ZnO (space group F-43m), at 3 GPa by DFT (PBEsol) -> shear modulus (Hill average) 36.16 GPa, Young's modulus (Hill average) 100.9 GPa, elastic constant C11 182.6 GPa, elastic constant C12 148.9 GPa, elastic constant C44 59.90 GPa [lab value: ZnO (P63mc) at ambient pressure: Young's modulus 124 GPa (298 K); ZnO (wurtzite, P63mc) at ambient pressure: shear modulus 46 GPa (Voigt average from measured single-crystal stiffnesses)]
AlB2-type ZrB2 by DFT (PBE) -> density of states within about 0.2 eV of the Fermi level 0.104 states/eV per atom
hcp Hf by DFT (PBEsol) (remark: without LO-TO splitting) -> top optical phonon 105 cm⁻¹
intermetallic ScMg4 (space group I4/m) by DFT (PBEsol) -> density 2.086 g/cm³, mean distance to the nearest neighbour 3.076 Å, lattice constant a 6.929 Å, lattice constant c 4.714 Å, mean distance from the Mg site to its 12 nearest neighbours 3.178 Å
tantalum vanadium nitride (Ta2VN3) (space group P-6m2) by DFT (PBEsol) -> energy of formation -1.30 eV per atom
2H-SiC, (10-10) in-plane biaxial strain of +3% by PBEsol on HSE06 bands+SOC -> electron mobility at 300 K (mean over directions) 1404 cm²/(V s), electron mobility at 300 K (in the strained plane, on average) 1537 cm²/(V s), electron mobility at 300 K (normal to the strained plane) 1139 cm²/(V s), hole mobility at 300 K (mean over directions) 415.7 cm²/(V s), hole mobility at 300 K (in the strained plane, on average) 205.3 cm²/(V s), hole mobility at 300 K (normal to the strained plane) 836.3 cm²/(V s) [lab value: unstrained SiC (4-layer polytype, P63mc): electron mobility 900 cm²/(V s) (300 K, handbook's upper value for pure samples); unstrained SiC (6H, P63mc): hole mobility 40 cm²/(V s) (300 K, drift mobility)]
sodium nitride (NaN3) (space group R-3m) by MACE-MPA-0+D3(BJ) (machine-learned potential) -> volume 15.4 Å³ per atom
Ru3Al (space group Fm-3m), on the lattice of Cu3Al by vdW-DF-C09 -> net moment 0.00 μB per atom
Cu2Sb (space group P4/nmm) by DFT (PBEsol) -> bulk modulus 110 GPa
omega-Zr (space group P6/mmm) by EAM (force field) -> lowest optical phonon at the zone centre (negative if imaginary) -63.99 cm⁻¹
Hf2TaC2N (space group P-3m1) by SevenNet-l3i5 (machine-learned potential) (remark: without LO-TO splitting) -> top optical phonon 605 cm⁻¹
zinc-blende CdTe, (001) in-plane biaxial strain of +2.4% by WC -> mean electron mass 0.05 electron masses [lab value: unstrained CdTe (F-43m): electron mass 0.096 m_e (298 K, density-of-states)]
BAl2As2Sb (space group I-4m2) by r2SCAN meta-GGA -> computed band gap 0.48 eV
intermetallic AuCu2In (space group P-3m1) by DFT (PBEsol) -> volume 15.8 Å³ per atom
intermetallic TaW2 (space group I4/mmm) by DFT (PBEsol) -> elastic Debye temperature 345.7 K
B1 PbTe, (001) in-plane biaxial strain of +2.25% by PET-OMat-S (machine-learned potential) -> volume 36.9 Å³ per atom [lab value: unstrained PbTe (Fm-3m): volume 33.61 Å³/atom (298 K, diffraction)]